Computed values

| compound | symmetry | case | functional | remark | result | measured |
|---|---|---|---|---|---|---|
| Ca2InGe | Fmmm | - | PBE+D3 | - | E_f -0.6 eV per atom | - |
| Ta2NbN3 | P-6m2 | - | PET-OMat-S (machine-learned potential) | - | E_f -1.0 eV per atom | - |
| CdHg5Te6 | P31m | - | Stillinger-Weber (force field) | without LO-TO splitting | highest-frequency Γ mode without LO–TO splitting 187 cm^-1 | - |
| Al3PAs2 | Cmc21 | - | PBEsol | without LO-TO splitting | highest-frequency Γ mode without LO–TO splitting 420 cm^-1 | - |
| CrCo2Al | Fm-3m | +1.5% biaxial strain parallel to (111) | MACE-MPA-0 (machine-learned potential) | - | volume per atom 12 A^3/atom | - |
| 2H-CuGaO2 | P63/mmc | -1.5% biaxial strain parallel to (0001) | HSE06+D3(BJ) | - | theoretical minimum direct band gap 3.605 eV | CuGaO2 (Pna21): optical gap = 1.47 eV (at an unstated temperature, by diffuse reflectance, on a powder) |
| ScInAl2N4 | P3m1 | at p = 1.5 GPa | r²SCAN | - | lowest Γ-point phonon frequency excluding acoustic modes (imaginary reported as negative) 75.94 cm^-1; orientationally averaged electronic relative permittivity εr,∞ 5.410; long-wavelength refractive index n∞ averaged over polarisation directions 2.326 | - |
| Sc2PbSe4 | Pnma | - | PET-OMAD-S (machine-learned potential) | - | volume per atom 24 A^3/atom | - |
| ScInN2 | P4/mmm | -1.5% uniaxial strain parallel to [001] | PBEsol | - | energy relative to the unstrained structure 2.202 meV per atom; σ (uniaxial, tension positive) -3.869 GPa | - |
| Pb3SnS4 | P4/mmm | +2.4% biaxial strain parallel to (110) | LDA | - | energy relative to the unstrained structure 13.46 meV per atom; direction-averaged in-plane stress σip (positive for tension) 3.525 GPa | - |
| SrGa2Se4 | Cccm | +2.4% biaxial strain parallel to (010) | PBEsol | - | volume per atom 27 A^3/atom | - |
| YAl2N3 | P-3m1 | fixed InAl2N3 cell | HSE06 | doubtful: the step to a band edge, which was taken from another method's bands, may not hold here | theoretical VBM–CBM gap 1.3 eV | - |
| Zn4SnSiO8 | I-4 | -1% biaxial strain parallel to (110) | PET-OMat-S (machine-learned potential) | - | lowest Γ-point phonon frequency excluding acoustic modes (imaginary reported as negative) 83.81 cm^-1 | - |
| CsLaNi4As4 | C2/m | - | r²SCAN | - | mean density of states in a window of roughly ±0.2 eV centred on EF 0.656 states/eV per atom | - |
| NbWTe4 | - | free-standing 2D crystal | PBEsol | - | E_f -0.2 eV per atom | - |
| YAuO2 | P63/mmc | under biaxial strain of +3% in the (0001) plane, other dimensions fixed | PBE | - | static relative permittivity 14 | - |
| Sr2CrSO6 | I4/m | - | PBE+U | - | volume per atom 12 A^3/atom | - |
| MgCdGe2P4 | I-4 | +2.4% biaxial strain parallel to (001) | revTPSS | - | theoretical minimum direct band gap 1.274 eV | - |
| HfPdSi | Pnma | - | PBE | - | largest Hf–ligand distance in the first coordination shell 3.468 Å | - |
| WRu3 | Pm-3m | - | r²SCAN+rVV10 | - | mean density of states in a window of roughly ±0.2 eV centred on EF 0.842 states/eV per atom; avg. Fermi velocity vF 5.149 10⁵ m/s; Hill shear modulus 187.0 GPa; Hill-averaged Young's modulus 474.6 GPa; elastic modulus C11 502.9 GPa; elastic modulus C12 261.4 GPa | - |
| α-Sn | Fd-3m | - | LDA | - | mean density of states in a window of roughly ±0.2 eV centred on EF 0.059 states/eV per atom; Hill shear modulus 23.94 GPa; Hill-averaged Young's modulus 61.18 GPa; elastic modulus C11 68.20 GPa; elastic modulus C12 34.80 GPa; elastic modulus C44 30.47 GPa | C11 = 69 GPa (gray tin, 300 K), C12 = 29.3 GPa (gray tin), C44 = 36 GPa (gray tin (α), single crystal); Sn (body-centred tetragonal, I41/amd): Young's modulus = 55 GPa; Sn (tetragonal, I41/amd): shear modulus = 18.4 GPa |
| hexagonal WO3 | P6/mmm | - | PBEsol | doubtful: it includes the strain energy of another functional's geometry | E_f -2.2 eV per atom | WO3 (monoclinic, P21/c): formation enthalpy = -842.7 kJ/mol, or -2.184 eV/atom (298 K) |
| SnSSe | Cc | +1.6% uniaxial strain parallel to [010] | LDA | - | me* 0.26 m_0 | - |
| KInSe2 | I-42d | - | PBE | - | me* 0.28 m_0 | - |
| SnWO5 | I4mm | - | LAK | doubtful: it includes the strain energy of another functional's geometry | E_f -2.0 eV per atom | - |
| Sb2Te3 | R-3m | - | LDA | - | lowest Γ-point phonon frequency excluding acoustic modes (imaginary reported as negative) 52.58 cm^-1 | - |
| WMo3S4Se4 | Pm | - | PBE+D3(BJ) | - | hole conductivity effective mass (directional harmonic mean) 0.828 m_0 | - |
| Bi2SbAsSe3Te3 | - | free-standing 2D crystal, ε_biax = -2% in plane | PBE | doubtful | E_vac − E_CBM 4.4 eV | - |
| CoCu2Al | P3m1 | at p = 10 GPa | SevenNet-l3i5 (machine-learned potential) | - | volume per atom 12 A^3/atom | - |
| MnCoSn2O6 | R3 | - | rigid-ion Morse (force field) | not the ground state | volume per atom 12 A^3/atom | - |
| MgAu3 | P63/mmc | - | r²SCAN+SOC | doubtful | density of states at the Fermi level 0.264 states/eV per atom | - |
| D022 Mn3Ga | I4/mmm | +3% uniaxial strain along [100] | PBEsol | - | mean density of states in a window of roughly ±0.2 eV centred on EF 0.825 states/eV per atom; avg. Fermi velocity vF 2.843 10⁵ m/s; spin polarization around the Fermi energy -47.14 %; largest on-site spin moment 2.484 Bohr magnetons; energy relative to the unstrained structure 1.788 meV per atom; σ (uniaxial, tension positive) 2.060 GPa | unstrained Mn3Ga (I4/mmm): ordered moment = 3 μB (powder, for Mn, neutron diffraction) |